According to DFT-PBEsol, zirconium on the titanium site (Zr_Ti) (site 1 of 5) in tetragonal Ti₅Ta₃N₄ (space group No. 99) (1/20 substitution) has a substitutional energy of 0.60 eV.

According to PBE0, indium on the copper site (In_Cu) in chalcopyrite-type CuPN₂ (25% In doping) has a calculated HOMO-LUMO gap of 1.651 eV.

According to DFT-PBEsol, tetragonal Co₂PtPd(110) surface (space group No. 123) (5.6-Å-thick slab) has a density of states within about 0.2 eV of the Fermi energy of 1.624 states/eV per atom, a spin polarization near EF of -77.06 % and a largest local spin magnetic moment μ_spin of 2.103 μ_B.

At the DFT-r2SCAN level, a neutral vacancy on the cesium sublattice (V_Cs) (site 1 of 2) in orthorhombic Cs₂SeS₂ (space group No. 36) (40-atom supercell) shows a total spin moment ms of the cell of 1 μ_B and a largest local spin magnetic moment μ_spin of 0.097 μ_B.

According to WC, Ta2MnOs (space group P4/mmm) has a density of states within about 0.4 eV of the Fermi energy of 0.812 states/eV per atom, a spin polarization near EF of 25.18 % and a largest local spin magnetic moment μ_spin of 0.355 μ_B.

At the DFT-r2SCAN level, orthorhombic chromium tetraboride (space group No. 71) shows an a-axis lattice constant of 2.848 angstrom, a length of lattice vector b of 4.733 angstrom, a cell parameter along the c axis of 5.461 angstrom, a ρ of 4.297 g/cm^3, an average nearest-neighbor distance of 1.796 angstrom and an average distance d_avg from Cr to the 12 nearest atoms of 2.162 angstrom. As measured, it has a = 2.872, b = 4.748, c = 5.486 Å (293 K, diffraction, on the paper's own axes). As measured, CrB4 (Pnnm) has a density of 4.25 g/cm³ (theoretical density).

At the DFT-r2SCAN level, arsenic on the phosphorus site (As_P) (6-fold site) in hexagonal Mo₂P₃ (space group No. 187) (1/21 substitution) shows a substitutional energy of 0.93 eV.

According to DFT (LDA), hexagonal Ti₄AlSiN₂(11-20) surface (space group No. 187) (4.4-Å-thick slab) has a work function φ of 3.55 eV.